First-principles data

crystal  space group  system  functional  calculated band gap [eV]  observed
CdHgS₂  P3m1  -  LDA  0.41  -
Rb4CrPtF12  R-3m  -  GGA-PBE  0.00  -
α-BiI  C2/m  -  r2SCAN+rVV10  0.89  band gap = 0.17 eV (roughly, a direct gap, at 80 K, by angle-resolved photoemission, on a single crystal)
BiSc₂InN₄  P4/mmm  +1% biaxial strain parallel to (001)  GGA-PBEsol  0.00  -
δ-titanium(III) nitride  -  +0.75% biaxial strain parallel to (110)  GGA-PBEsol  0.00  unstrained TiN (rock-salt (B1), Fm-3m): band gap = 0 eV (a metal, no gap)
Hf₂ZrS₆  R-3  -  PBE0@PBE  2.38  -
Pb2ZnCl6  I4/mmm  -  GGA-PBE  2.05  -
anti-CdCl2-type dicesium oxide  -  -  PBE+D3  0.91  band gap = 2.0 eV
Ti2ZrMoC4  C2/m  -  r²SCAN  0.00  -
tetragonal barium metatitanate  P4mm  +1.5% biaxial strain parallel to (100)  GW (G0W0 from LDA)  3.42  unstrained BaTiO3 (tetragonal, P4mm): band gap = 3.2 eV (approximate)
MgAl₂CGe  P3m1  external pressure of 1.5 GPa  GGA-PBEsol  0.00  -
GaIn3As3Sb  Pmm2  -  GGA-PBEsol  0.00  -